Q: What does HSE06+D3 give for a two-dimensional structure of trigonal CI₂Y₂ (P-3m1) (1 ML)?
A: The electron effective mass is 0.34 m_e.

Task: estimate the vdW-DF-C09 result for a neutral Mo-on-Al antisite (14-fold site) in V2Mo2Al3 (R-3m) (28-atom cell, from the pure elements) (remark: doubtful: it includes the strain energy of another functional's geometry).
Answer: formation energy 0.44 eV

Task: estimate the HSEsol result for tetragonal CsLiMgS₂ (I-4m2).
Answer: computed band gap 4.24 eV

In the lab, bulk BaSe3 (P-421m) shows a smallest direct gap of 1.7 eV (powder, optical absorption edge).
Task: estimate the LDA result for an orthorhombic BaSe₃(001) slab (Cmcm) (8.8 Å thick).
Answer: computed smallest direct gap 0.626 eV

Task: estimate the BEEF-vdW result for a Ta-for-W substitution in rhombohedral CuNb₄RuW₂ (R-3m) (1 out of 8).
Answer: density of states within about 0.4 eV of the Fermi level 0.623 states/eV per atom

Q: What does vdW-DF3-opt1 give for rhombohedral HgSe₂Te₂Zn₃ (R3m) (remark: doubtful: it includes the strain energy of another functional's geometry)?
A: The formation energy is -0.37 eV/atom.

Q: What does EAM (force field) give for a tetragonal CoNi₅(110) slab (P4/mmm) (6.9 Å thick)?
A: The surface energy is 2.33 J/m2.

Task: estimate the r²SCAN result for orthorhombic GaLa₃Zn₂ (Cmmm).
Answer: lattice constant a 5.309 Å, lattice constant b 15.98 Å and lattice constant c 3.770 Å

Task: estimate the HSE06 result for a tetragonal PtRh₂(100) slab (I4/mmm) (4.1 Å thick) (remark: doubtful: it includes the strain energy of another functional's geometry).
Answer: surface energy 2.25 J/m2

Task: estimate the HSE06 result for a neutral Ga-site vacancy (site 2 of 3) in tetragonal Al₂Ga₈Zn (P4/mmm) (pure-element reservoirs, 33-atom supercell) (remark: doubtful: it includes the strain energy of another functional's geometry).
Answer: formation energy 0.15 eV

Q: What does HSEsol give for a film, in (110) orientation, of IrRhW₂ (~8 Å thick, outermost Rh replaced by Co) (remark: doubtful)?
A: The work function is 4.71 eV.

Task: estimate the HSE12 result for a (100) film of ZrCo2P2 (about 7 Å thick (on the ordered crystal's own axes)).
Answer: density of states within about 0.2 eV of the Fermi level 0.241 states/eV per atom, spin polarisation near the Fermi level 16.41 % and largest spin moment on one atom 1.405 μB